We ran PBEsol on InGaSbP in Cm and found that its atomic volume is 26.6 Å³ per atom.

When MgNb2Ni3 in P4/mmm is calculated with r2SCAN+rVV10, the atomic volume is 13.8 Å³ per atom.

When RbMg4P2Bi in P4/mmm is calculated with PBEsol, the atomic volume is 26.9 Å³ per atom.

We ran TM on Ag3BiS4 in I-42m and found that its atomic volume is 24.5 Å³ per atom.

In the lab, unstrained La2CuO4 (Cmce) shows a volume of 13.58 Å³/atom (diffraction). When T′-phase lanthanum cuprate ((110) biaxial strain, ε = +3%) is calculated with PET-MAD-S 1.6 (machine-learned potential), the atomic volume is 14.9 Å³ per atom.

When Sc3GaO in Pm-3m is calculated with r2SCAN+D3(BJ)-ATM, the atomic volume is 16.1 Å³ per atom.

When KNaCu2Te2 in C2/m is calculated with r2SCAN+D3(BJ), the atomic volume is 25.2 Å³ per atom.

When K2VCl3F in Immm is calculated with PET-OMat-S (machine-learned potential) (remark: not the ground state), the atomic volume is 24.8 Å³ per atom.

We ran r2SCAN on HfTaGa in Ima2 and found that its atomic volume is 18.0 Å³ per atom.

When AlGa3N3As in Cm is calculated with r2SCAN, the atomic volume is 13.6 Å³ per atom.

When YHBrI in P63mc (pressurized to 1 GPa) is calculated with r2SCAN+rVV10, the atomic volume is 23.5 Å³ per atom.

As measured, unstrained Mg2Si (Fm-3m) has a volume of 21.34 Å³/atom (diffraction). When Mg2Si (magnesium silicide) in Fm-3m (ε_[001] = -1.2%, uniaxial) is calculated with HSE06, the atomic volume is 21.0 Å³ per atom.

As measured, SrRh2B2 (Fddd) has a volume of 15.02 Å³/atom (diffraction). When SrRh2B2 in Fddd is calculated with PET-OMAD-S (machine-learned potential), the atomic volume is 14.8 Å³ per atom.

When Ca2CdSnN in P4/mmm is calculated with MACE-MPA-0 (machine-learned potential), the atomic volume is 22.2 Å³ per atom.

When LaAuPdGe2 in I-4m2 is calculated with r2SCAN, the atomic volume is 20.1 Å³ per atom.

As measured, unstrained Sc2Si2O7 (C2/m) has a volume of 11.47 Å³/atom (diffraction). When thortveitite (scandium disilicate) in C2/m ((001) biaxial strain, ε = -2.4%) is calculated with SevenNet-l3i5 (machine-learned potential), the atomic volume is 11.5 Å³ per atom.

When TaB2F8 in C2/m is calculated with rVV10, the atomic volume is 13.9 Å³ per atom.

We ran EAM (force field) on WAu4 in R-3m and found that its atomic volume is 17.2 Å³ per atom.

When MgZnO2 in Pmmn (pressurized to 12 GPa) is calculated with PBEsol, the atomic volume is 9.0 Å³ per atom.

We ran r2SCAN+SOC on PtAl6 in C2/m and found that its atomic volume is 15.4 Å³ per atom.

When Sr2Cu3AgTe4 in C222 is calculated with PBEsol, the atomic volume is 24.2 Å³ per atom.

When Ir4PdAuZn6 in I4/mmm is calculated with HSEsol, the atomic volume is 13.6 Å³ per atom.

When SrPbCu4O4 in I-4m2 is calculated with WC, the atomic volume is 14.5 Å³ per atom.

We ran PBEsol on TaCu3 in P4/mmm and found that its atomic volume is 13.3 Å³ per atom.

When Cu2CdPbS2Se2 in Fmm2 is calculated with PET-OMat-S (machine-learned potential), the atomic volume is 24.3 Å³ per atom.

We ran LDA on MgCd2HgTe4 in P-42m (pressurized to 3 GPa) and found that its atomic volume is 31.6 Å³ per atom.

We ran LDA on SrCa2Ag in P4mm and found that its atomic volume is 32.7 Å³ per atom.

We ran CHGNet 0.3.0 (machine-learned potential) on SnSi7 in P3m1 (ε_[1-100] = -2.4%, uniaxial) and found that its atomic volume is 21.9 Å³ per atom.

We ran PBEsol on Sn3SeTeS in C2 and found that its atomic volume is 27.0 Å³ per atom.

We ran r2SCAN+SOC on CaCdCu4O6 in Pmm2 and found that its atomic volume is 12.0 Å³ per atom.

When KTaO3 (Pm-3m) is measured, the volume is 12.69 Å³/atom (298 K, diffraction). We ran SevenNet-0+D3(BJ) (machine-learned potential) on KTaO3 in Cmmm and found that its atomic volume is 13.6 Å³ per atom.

We ran PET-OMAD-S (machine-learned potential) on CdB2GeO6 in R-3 and found that its atomic volume is 9.7 Å³ per atom.